Computed values

| crystal | space group | theory | volume [Å3/atom] | expt. |
|---|---|---|---|---|
| CuSO4·5H2O | P-1 | vdW-DF2 | 9.2 | volume 8.55 Å³/atom (295 K, diffraction) |